Simulation summary

At the DFT-PBEsol level, Co9Cu5 (#156) ((0001) in-plane biaxial strain of -1.6%) shows a volume of 10.5 Å³ per atom.
At the DFT-r2SCAN level, HfZr3O8 (#47) (using the HfTi3O8 cell parameters) shows a mean distance to the nearest neighbour of 1.985 Å and a mean distance from the Zr site to its 6 nearest neighbours of 2.000 Å.
At the MACE-MPA-0 (machine-learned potential) level, Cu2InGaO4 (P-3m1) (at 9 GPa) shows a volume of 12.1 Å³ per atom.
At the DFT (LDA) level, PtPdNi2Si4 (Pm) (-2% biaxial strain in the (010) plane) shows a volume of 12.9 Å³ per atom.
According to DFT-PBEsol, CaCr2O4 spinel (spin-polarized, FM) has a lattice constant a of 8.647 Å, a density of 4.276 g/cm³ and a mean distance to the nearest neighbour of 2.029 Å. In the lab, CaCr2O4 (phase not stated) shows a density of 4.8 g/cm³ (pycnometry).
At the DFT (LDA) level, Au3Ag2Sn (#12) ((001) in-plane biaxial strain of -2.4%) (remark: doubtful) shows an energy relative to the unstrained cell of 16.70 meV/atom.
According to DFT-PBEsol, SnPbGe2 (#25) ((100) in-plane biaxial strain of -2.4%) (remark: without LO-TO splitting) has a highest zone-center phonon frequency of 222 cm⁻¹.
According to DFT-PBEsol, PdNi3GeSi3 (Pm) has a density of states within about 0.2 eV of the Fermi level of 0.306 states/eV per atom.
At the PET-OMat-S+D3(BJ) (machine-learned potential) level, alpha-quartz SiO2 ((0001) in-plane biaxial strain of -2%) (remark: without LO-TO splitting) shows a highest zone-center phonon frequency of 1127 cm⁻¹. Experimentally, unstrained SiO2 (P3221) has a highest zone-centre phonon of 1157 cm⁻¹ (1.5 K, infrared reflectivity fit).
According to HSE06@PBE, a sheet of GaSe has a calculated smallest direct gap of 2.689 eV.
At the DFT-PBEsol level, CdHgS2 (#156) (+1% [0001] uniaxial strain) shows a volume of 25.3 Å³ per atom.
At the DFT-PBE level, Nb2RuIrO8 (#65) (-1.5% [010] uniaxial strain) shows a volume of 11.4 Å³ per atom.